Computed values

With r2SCAN, we obtain for SnSiO3 in P2/c (at 600 K) a median phonon MFP for thermal transport of 1.8 nm, a median vg (heat carriers) of 1.5 km s⁻¹ and a κ-weighted median phonon relaxation time of 1.4 ps.
With r2SCAN, we obtain for low-temperature magnesium nickel hydride a Mg-projected ⟨ωph⟩ of 224 cm⁻¹, a Ni-projected ⟨ωph⟩ of 197 cm⁻¹ and a H-projected ⟨ωph⟩ of 1032 cm⁻¹.
With r2SCAN, we obtain for Zr2Pt2InBi in #122 a shortest Zr–Pt bond length of 2.73 angstrom, a shortest Pt–In bond length of 2.77 angstrom and a shortest Pt–Bi bond length of 2.81 angstrom.
With r2SCAN, we obtain for matlockite-type terbium oxychloride (at 300 K) a κL,a of 7.7 W/(m·K), a κL,b of 7.7 W/(m·K) and a lattice thermal conductivity along [001] of 1.6 W/(m·K).
With r2SCAN+rVV10, we obtain for C6H4Cl2N2NiS in #51 a highest lattice vibrational frequency of 3228 cm⁻¹, a ⟨ωph⟩ of 879 cm⁻¹, a Debye temperature from the mean phonon frequency of 1686 K, a width of the widest forbidden frequency range between phonon bands of 1545 cm⁻¹, a ZPE of 163.5 meV/atom and a constant-volume specific heat (Cv, 298 K) of 0.731 J/g·K.
With r2SCAN+U+rVV10, we obtain for V3As2O9 in #100 (at 600 K) a κph of 3.7 W/(m·K), a κ_lat without phonon-isotope scattering of 3.7 W/(m·K), a lattice thermal conductivity at a grain size of 100 nm of 2.8 W/(m·K), a thermal diffusivity due to phonons of 1.2 mm²/s, an isochoric heat capacity Cv of 3.08 MJ/(m³ K) and a specific-heat-weighted anharmonic phonon linewidth in percent of frequency of 3.1.
Calculations on Na2GdCl5 in #62 with r2SCAN yield an rms atomic displacement of sodium per Cartesian direction at 298 K of 0.215 angstrom, an rms atomic displacement of gadolinium per Cartesian direction at 298 K of 0.112 angstrom and an rms atomic displacement of chlorine per Cartesian direction at 298 K of 0.155 angstrom.
Calculations on LuBi2O4Cl in #123 with r2SCAN yield an enthalpy of formation of -2.2 eV per atom.
Calculations on Ba2AlH7 in #15 (at 600 K) with r2SCAN yield a κL,a of 2.3 W/(m·K), a κL,b of 1.7 W/(m·K) and a lattice thermal conductivity along [001] of 2.0 W/(m·K).
With PBEsol on HSE06 bands, we obtain for electrons in YVO4 in I41/amd a drift mobility at 300 K of 22 cm²/(V s), a density-of-states-weighted mobility at 300 K of 26 cm²/(V s), a diffusivity at 300 K of 0.57 cm²/s, a momentum scattering time (300 K) of 14 fs, a percent of resistivity from LA and TA phonons (rounded to the nearest 5%) of 0.00 and a conductivity effective mass at 300 K of 1.2 m₀.
Calculations on CB electrons in SrLa3MgAlO8 in #38 with r2SCAN + SOC yield a peak relaxation-time-normalized power factor at 300 K of 3.3 ×10¹⁰ W/(m K² s), a peak relaxation-time-normalized power factor at 600 K of 9.0 ×10¹⁰ W/(m K² s) and a peak relaxation-time-normalized power factor at 900 K of 16 ×10¹⁰ W/(m K² s).
With r2SCAN + SOC, we obtain for p-type carriers in cesium silver bismuth chloride double perovskite a thermoelectric power (TEP) at 900 K with doping of 1e+18 per cubic centimetre of 665 uV/K, a thermoelectric power (TEP) at 900 K with doping of 1e+19 per cubic centimetre of 466 uV/K, a thermoelectric power (TEP) at 900 K with doping of 1e+20 per cubic centimetre of 270 uV/K and a thermoelectric power (TEP) at 900 K with doping of 1e+21 per cubic centimetre of 82 uV/K.
Calculations on Sr5As3H in #193 with r2SCAN+rVV10 yield a V/N of 27 Å3/atom. As measured, it has a volume of 27.93 Å³/atom (diffraction).
With r2SCAN + SOC, we obtain for CB electrons in Cu2HfSe3 in #12 (remark: The undoped crystal's own electrons and holes change the coefficient by 10 μV/K or more up to 10¹⁸ per cm³ at 600 K and up to 10¹⁹ at 900 K, and the second set's often at heavier doping and lower temperature too. Those values hang on the gap, and on giving electrons and holes the same relaxation time. r2SCAN usually makes a gap too narrow. HSE06 gives these bands a gap of 1.21 eV) a thermoelectric power (TEP) at 300 K with doping of 1e+18 per cubic centimetre of -508 uV/K, a thermoelectric power (TEP) at 300 K with doping of 1e+19 per cubic centimetre of -313 uV/K, a thermoelectric power (TEP) at 300 K with doping of 1e+20 per cubic centimetre of -139 uV/K and a thermoelectric power (TEP) at 300 K with doping of 1e+21 per cubic centimetre of -17 uV/K.
With r2SCAN + SOC, we obtain for p-type carriers in TiS (titanium(II) sulfide) in #187 (remark: The undoped crystal's own electrons and holes change the coefficient by 10 μV/K or more up to 10²⁰ per cm³ at 300 K, up to 10²¹ at 600 K and up to 10²¹ at 900 K, and the second set's often at heavier doping and lower temperature too. Those values hang on the overlap, and on giving electrons and holes the same relaxation time. r2SCAN can close a real gap. HSE06 gives these bands no gap) a thermoelectric power (TEP) at 900 K with doping of 1e+18 per cubic centimetre of 32 uV/K, a thermoelectric power (TEP) at 900 K with doping of 1e+19 per cubic centimetre of 33 uV/K, a thermoelectric power (TEP) at 900 K with doping of 1e+20 per cubic centimetre of 37 uV/K and a thermoelectric power (TEP) at 900 K with doping of 1e+21 per cubic centimetre of 67 uV/K.
With r2SCAN+U, we obtain for CrF3 (chromium trifluoride) in #167 (at 600 K) an intragranular κ_lat along the a axis (grain size 100 nm) of 6.1 W/(m·K), a grain-interior phonon thermal conductivity parallel to b at 100 nm grain size of 6.1 W/(m·K) and a lattice thermal conductivity along the c axis within a single 100 nm grain of 9.5 W/(m·K).
Calculations on electrons in BaMg2Al2N4 in Cm with HSE06 + SOC yield a thermoelectric power (TEP) at 900 K with doping of 1e+18 per cubic centimetre of -650 uV/K, a thermoelectric power (TEP) at 900 K with doping of 1e+19 per cubic centimetre of -452 uV/K, a thermoelectric power (TEP) at 900 K with doping of 1e+20 per cubic centimetre of -259 uV/K and a thermoelectric power (TEP) at 900 K with doping of 1e+21 per cubic centimetre of -98 uV/K.
Calculations on full-Heusler Pd2HfIn with r2SCAN yield an energy below which phonons contribute half of the electrical resistivity at 77 K of 6.1 meV.
With r2SCAN+rVV10, we obtain for CaHPO3·H2O in #14 a mean on-site force constant Φii of Ca of 134 N/m, a mean on-site force constant Φii of H of 225 N/m, a mean on-site force constant Φii of P of 983 N/m and a mean on-site force constant Φii of O of 384 N/m.
With HSE06 + SOC, we obtain for electrons in Ba2Zn2O2TeSe in P3m1 a thermoelectric power (TEP) at 600 K with doping of 1e+18 per cubic centimetre of -442 uV/K, a thermoelectric power (TEP) at 600 K with doping of 1e+19 per cubic centimetre of -249 uV/K and a thermoelectric power (TEP) at 600 K with doping of 1e+20 per cubic centimetre of -80 uV/K.
With r2SCAN, we obtain for GaAlSe3 in #9 (remark: signs depend on the cell's orientation) a SHG coefficient d33 of -55.4 pm/V, a SHG coefficient d11 of 30.8 pm/V, a SHG coefficient d12 of -23.1 pm/V, a SHG coefficient d32 of 16.8 pm/V, a SHG coefficient d31 of 13.4 pm/V and a SHG coefficient d13 of 1.09 pm/V.
With r2SCAN + SOC, we obtain for BaNiO3-type barium titanium sulfide (remark: The undoped crystal's own electrons and holes change the coefficient by 10 μV/K or more up to 10²⁰ per cm³ at 300 K, up to 10²⁰ at 600 K and up to 10²¹ at 900 K, and the second set's often at heavier doping and lower temperature too. Those values, of which some even have their sign reversed, hang on the overlap, and on giving electrons and holes the same relaxation time. r2SCAN can close a real gap. HSE06 gives these bands a gap of 0.17 eV) an undoped electrical conductivity over relaxation time at 300 K of 4.0 ×10¹⁸ per Ω m s, an undoped electrical conductivity over relaxation time at 600 K of 7.6 ×10¹⁸ per Ω m s and an undoped electrical conductivity over relaxation time at 900 K of 13 ×10¹⁸ per Ω m s.
With r2SCAN, we obtain for Na4Al3Si3O12Cl in #218 (at 300 K) a 50% quantile of the κL-weighted phonon frequency distribution of 45 cm⁻¹ and a 90% quantile of the κL-weighted phonon frequency distribution of 145 cm⁻¹.
Calculations on CB electrons in Sr3In(BO3)3 in #148 with HSE06 + SOC yield a thermoelectric power (TEP) at 600 K with doping of 1e+18 per cubic centimetre of -514 uV/K, a thermoelectric power (TEP) at 600 K with doping of 1e+19 per cubic centimetre of -318 uV/K, a thermoelectric power (TEP) at 600 K with doping of 1e+20 per cubic centimetre of -140 uV/K and a thermoelectric power (TEP) at 600 K with doping of 1e+21 per cubic centimetre of -31 uV/K.
With r2SCAN and r2SCAN+rVV10, we obtain for Cu2GaAlTe4 in I-4 an optical dielectric constant of 9.99, an ionic permittivity of 1.64, a refractive index n of 3.16, a double refraction of 0.000, a sub-bandgap reflectance of 0.270 and an electronic polarizability of 38.6 Å³ per formula unit.
With r2SCAN, we obtain for CaMg2Ti2O7 in #36 a Ca-projected ⟨ωph⟩ of 228 cm⁻¹, a Mg-projected ⟨ωph⟩ of 304 cm⁻¹, a Ti-projected ⟨ωph⟩ of 306 cm⁻¹ and an O-projected ⟨ωph⟩ of 430 cm⁻¹.
Calculations on CB electrons in tetragonal SBT with HSE06 + SOC yield a thermoelectric power (TEP) at 900 K with doping of 1e+18 per cubic centimetre of -658 uV/K, a thermoelectric power (TEP) at 900 K with doping of 1e+19 per cubic centimetre of -460 uV/K, a thermoelectric power (TEP) at 900 K with doping of 1e+20 per cubic centimetre of -262 uV/K and a thermoelectric power (TEP) at 900 K with doping of 1e+21 per cubic centimetre of -80 uV/K.
Calculations on Ag2BeSiTe4 in I-4 with r2SCAN+rVV10 yield a mean on-site force constant Φii of Ag of 54 N/m, a mean on-site force constant Φii of Be of 95 N/m, a mean on-site force constant Φii of Si of 177 N/m and a mean on-site force constant Φii of Te of 126 N/m.
With r2SCAN + SOC, we obtain for p-type carriers in Cd2OS in #36 (remark: The undoped crystal's own electrons and holes change the coefficient by 10 μV/K or more up to 10¹⁸ per cm³ at 600 K and up to 10¹⁹ at 900 K, and the second set's often at heavier doping and lower temperature too. Those values, of which some even have their sign reversed, hang on the gap, and on giving electrons and holes the same relaxation time. r2SCAN usually makes a gap too narrow. HSE06 gives these bands a gap of 1.06 eV) a thermoelectric power (TEP) at 300 K with doping of 1e+18 per cubic centimetre of 619 uV/K, a thermoelectric power (TEP) at 300 K with doping of 1e+19 per cubic centimetre of 422 uV/K, a thermoelectric power (TEP) at 300 K with doping of 1e+20 per cubic centimetre of 232 uV/K and a thermoelectric power (TEP) at 300 K with doping of 1e+21 per cubic centimetre of 74 uV/K.
With r2SCAN, we obtain for LuY3O6 in #5 (at 300 K) an intragranular κ_lat along the a axis (grain size 100 nm) of 4.9 W/(m·K), a grain-interior phonon thermal conductivity parallel to b at 100 nm grain size of 4.5 W/(m·K) and a lattice thermal conductivity along the c axis within a single 100 nm grain of 4.5 W/(m·K).
Calculations on SrTi2O5 in #63 with r2SCAN yield a computed bandgap energy of 2.8 eV.
Calculations on p-type carriers in SbPO4 (antimony(III) phosphate) in #11 with HSE06 + SOC yield a peak relaxation-time-normalized power factor at 300 K of 9.4 ×10¹⁰ W/(m K² s), a peak relaxation-time-normalized power factor at 600 K of 30 ×10¹⁰ W/(m K² s) and a peak relaxation-time-normalized power factor at 900 K of 55 ×10¹⁰ W/(m K² s).